Simulation summary

crystal	symmetry	method	result	observed
TeO$_2$	P2$_1$2$_1$2$_1$, #19	r2SCAN meta-GGA	optical dielectric constant 4.70	TeO2 (alpha, tetragonal paratellurite, P41212): electronic permittivity = 5.38 (single crystal, along c, 300 K, FT-IR reflectance)
AuK$_2$As	Cmcm, #63	HSE06 hybrid DFT	optical dielectric constant 6.09; wavenumber of the lowest optical phonon at the Γ point 44 cm⁻¹; highest Γ-point phonon frequency including LO–TO splitting 226 cm⁻¹	-